According to HSE06@PBE, tetragonal SnSi₂Ge₃ (I4̄m2, #119) has a computed smallest direct gap of 0.702 eV.
At the GW (G₀W₀@LDA) level, 1T-hafnium diselenide (P3̄m1, #164) shows a computed smallest direct gap of 1.965 eV. In experiments on it, the smallest direct gap is 2.02 eV (1T, reflectivity).